Calculated properties

With r2SCAN, we obtain for a 2D form of TiAsI in P3m1 (1 layer) (remark: doubtful) a CBM depth below vacuum of 4.8 eV.

With HSE06, we obtain for a (010)-oriented surface of AgLi2Cl3 in Immm (5.2 Å film) a CBM depth below vacuum of 2.3 eV.

With SCAN, we obtain for the (110) surface of CsI in Fm-3m (13.5 Å film) a CBM depth below vacuum of 1.2 eV. Measurements on CsI (Pm-3m) find an electron affinity of 0.1 eV.

Calculations on a sheet of As2Te3 with PBEsol yield a CBM depth below vacuum of 4.2 eV.

Calculations on a (11-20)-oriented surface of Zn2CaAs2 in P-3m1 (8.4 Å film) with revPBE+D3(BJ) yield a CBM depth below vacuum of 2.7 eV.

With PBE, we obtain for a (110) surface slab of ordered Sc0.5Al0.5N (about 8 Å thick ({100} on the underlying cubic axes), with Lu for the outermost Sc) a CBM depth below vacuum of 1.5 eV.

With PBEsol, we obtain for a (11-20)-oriented surface of HgCd2SeTe2 in P3m1 (4.5 Å film) a CBM depth below vacuum of 3.7 eV.

With LDA, we obtain for a 2D form of MgNSe3 in R-3 (1 layer) a CBM depth below vacuum of 5.6 eV.

Calculations on a (110)-oriented surface of InSc3YN5 in I4mm (9.2 Å film) with HSE06+D3(BJ) yield a CBM depth below vacuum of 2.2 eV.

Calculations on a (100)-oriented surface of CdBaSbF in P4/nmm (7.0 Å film) with r²SCAN+D3(BJ) yield a CBM depth below vacuum of 2.7 eV.

With LDA, we obtain for a (10-10)-oriented surface of GaAl5N6 in P31m (4.7 Å film) a CBM depth below vacuum of 3.7 eV.

With SCAN, we obtain for a 2D form of ordered In0.5Ga0.5S (remark: doubtful) a CBM depth below vacuum of 4.0 eV.

With PBE, we obtain for a (0001) surface slab of SiO2 (about 7 Å thick) a CBM depth below vacuum of 4.9 eV.

Calculations on the (10-10) surface of wurtzite AlN in P63mc (13.5 Å film) with PBEsol yield a CBM depth below vacuum of 3.0 eV. In experiments on AlN (P63mc), the electron affinity is 1.9 eV.

Calculations on a (110)-oriented surface of zinc-blende ZnSe in F-43m (8.0 Å film) with TPSS yield a CBM depth below vacuum of 3.6 eV. As measured, it has an electron affinity of 4.12 eV ((110) face, photoemission ionisation energy minus band gap).

With RPBE, we obtain for a (010)-oriented surface of Cd2Ba3As4 in C2/m (9.3 Å film) a CBM depth below vacuum of 2.5 eV.

With PBE, we obtain for a 2D form of Pb3Zn4GeO8 (remark: doubtful) a CBM depth below vacuum of 2.4 eV.

Calculations on a 2D form of ordered GaTe0.5Se0.5 in P3m1 (4 layers) with optB88-vdW (remark: doubtful) yield a CBM depth below vacuum of 5.3 eV.

Calculations on a 2D form of ordered In0.5Ga0.5Se in P63mc (3 layers) with PBE+D3(BJ) (remark: doubtful) yield a CBM depth below vacuum of 4.9 eV.

With PBEsol+D3(BJ), we obtain for a sheet of H3OF in Pnma (1 layer) a CBM depth below vacuum of 1.6 eV.

Calculations on the (100) surface of ZrTiO4 in I-4m2 (3.9 Å film) with PBE yield a CBM depth below vacuum of 3.6 eV.

With PW91, we obtain for a (11-20)-oriented surface of Zn2MgS2Se in P3m1 (4.0 Å film) a CBM depth below vacuum of 2.9 eV.

Calculations on the (010) surface of Cd2SiO4 in Pbam (9.7 Å film) with PBEsol+D3 yield a CBM depth below vacuum of 4.7 eV.

Calculations on a 2D form of CdMgCl2Br2 in Cm (3 layers) with RPBE+D3 (remark: doubtful) yield a CBM depth below vacuum of 3.5 eV.

With PBEsol+D3(BJ), we obtain for a (11-20)-oriented surface of SnCdP2 in R3m (8.5 Å film) a CBM depth below vacuum of 4.6 eV. When SnCdP2 (chalcopyrite, I-42d) is measured, the electron affinity is 4.41 eV.

Calculations on the (10-10) surface of hexagonal diamond Si in P63/mmc (10.0 Å film, hydrogen-capped) with PBE yield a CBM depth below vacuum of 3.8 eV.

Calculations on a (110)-oriented surface of HfSiO4 in I41/amd (9.4 Å film) with LDA yield a CBM depth below vacuum of 4.0 eV.

With r2SCAN, we obtain for a (001)-oriented surface of HfO2 in Pbca (10.1 Å film) a CBM depth below vacuum of 3.3 eV. Measurements on HfO2 (phase not stated) find an electron affinity of 2.7 eV.

With TPSS, we obtain for a (110)-oriented surface of zinc-blende GaSb (4.4 Å film) a CBM depth below vacuum of 3.9 eV. Measurements on it find an electron affinity of 4.06 eV (single crystal, (110) face, photoelectric threshold minus gap).

With r²SCAN+rVV10, we obtain for the (100) surface of Cs2Se3 in Cmc21 (16.2 Å film) a CBM depth below vacuum of 3.5 eV.

Calculations on the (10-10) surface of wurtzite InAs in P63mc (11.2 Å film) with PBEsol yield a CBM depth below vacuum of 4.3 eV. As measured, InAs (zincblende, F-43m) has an electron affinity of 4.9 eV (298 K).

Calculations on the (010) surface of Cd5SeTe4 in R3m (4.5 Å film) with r2SCAN yield a CBM depth below vacuum of 3.3 eV.